KNaMg₂P₂ (#99)
functional: r2SCAN meta-GGA
a-axis lattice constant: 4.373 Å
c-axis lattice parameter: 7.277 Å
ρ: 2.060 g/cm3
mean distance to the closest neighbouring atom: 2.813 Å

NbV₃Au₂ (#2)
functional: DFT (PBEsol)
volume per atom: 15.1 Å³ per atom

CrNi₄ (#87)
functional: MS-B86bl
electronic DOS in a window of about ±0.4 eV centered on the Fermi energy: 1.298 states/eV per atom

GeSnO (P3m1)
functional: rVV10
volume per atom: 20.0 Å³ per atom

MgGeP₂ (#122)
functional: r2SCAN meta-GGA
remark: without LO-TO splitting
maximum zone-center phonon frequency (no LO-TO splitting): 389 1/cm

Mo₄C (#141)
functional: DFT-LDA
remark: doubtful: it includes the strain energy of another functional's geometry
E_f: 0.25 eV atom⁻¹

HfZr3Sn2N2 (P3m1)
functional: DFT (PBEsol)
remark: without LO-TO splitting
maximum zone-center phonon frequency (no LO-TO splitting): 527 1/cm

CdAu₅Al (#123)
functional: r²SCAN+SOC
electronic DOS in a window of about ±0.2 eV centered on the Fermi energy: 0.286 states/eV per atom

CuAlTe₂ (#160), +4.5% uniaxial deformation along [11̄00]
functional: DFT (PBEsol)
remark: without LO-TO splitting
maximum zone-center phonon frequency (no LO-TO splitting): 353 1/cm

Mg₂Hg₂STe₃ (#25)
functional: r2SCAN meta-GGA
remark: without LO-TO splitting
maximum zone-center phonon frequency (no LO-TO splitting): 340 1/cm

rutile VO₂ (#136), -1% uniaxial deformation along [110]
functional: DFT (PBEsol)
lowest optical phonon frequency at Γ (imaginary shown as negative): -256.6 1/cm

Cs₃NaMoWO₈ (#156), biaxial ε∥ = -1%, (0001) plane
functional: PET-MAD-S 1.6 (machine-learned potential)
volume per atom: 20.2 Å³ per atom

Sc₂BiSb₅S₁₂ (#1)
functional: DFT (PBEsol)
remark: doubtful
conduction-band effective mass: 0.63 m_0

Ni₃In₂Ge (#191), -2.4% (112̄0) biaxial strain, out-of-plane dimension fixed
functional: DFT (PBEsol)
mean distance to the closest neighbouring atom: 2.489 Å
minimum first-shell coordination distance d_min of In: 2.591 Å
maximum first-shell bond length around indium: 2.837 Å

Rb₃WO₃F₃ (#146)
functional: HSE06 hybrid DFT
lowest optical phonon frequency at Γ (imaginary shown as negative): 54.79 1/cm

BeO (#223), under 10 GPa
functional: DFT (PBEsol)
lowest optical phonon frequency at Γ (imaginary shown as negative): 308.9 1/cm
lattice thermal conductivity (κxx + κyy + κzz)/3 at room temperature: 72.06 W/(m·K)
isotopically pure lattice thermal conductivity κ_pure at room temperature, averaged over x, y and z: 72.25 W/(m·K)
lab value: BeO (wurtzite, P63mc) at ambient pressure: thermal conductivity = 250 W/(m K) (ceramic)

MoN₂F₄ (#2)
functional: rMS-RPBEl
highest spin magnetic moment among all atomic sites: 1.743 μ_B

ScAlN₂ (#26), +1.5% axial strain along [010] at fixed cross-section
functional: DD-r²SCANH
theoretical minimum direct energy gap: 3.705 eV

NaAlSe₂ (#5)
functional: DFT (PBEsol)
volume per atom: 36.7 Å³ per atom
lab value: NaAlSe2 (C2/c): volume = 24.88 Å³/atom (diffraction)

Ru₅Ge₂Si₃ (#123)
functional: r2SCAN meta-GGA
electronic DOS in a window of about ±0.2 eV centered on the Fermi energy: 0.143 states/eV per atom

TaAg2In (F-43m)
functional: DFT (PBEsol)
volume per atom: 18.0 Å³ per atom

Cd₄Hg₂STe₅ (#156)
functional: DFT (PBEsol)
bulk elastic modulus: 43 GPa

ScPt₂Zn₃ (#65)
functional: r²SCAN+SOC
electronic DOS in a window of about ±0.4 eV centered on the Fermi energy: 0.484 states/eV per atom

Sc₃CoCu₂ (#10)
functional: r2SCAN meta-GGA
volume per atom: 16.5 Å³ per atom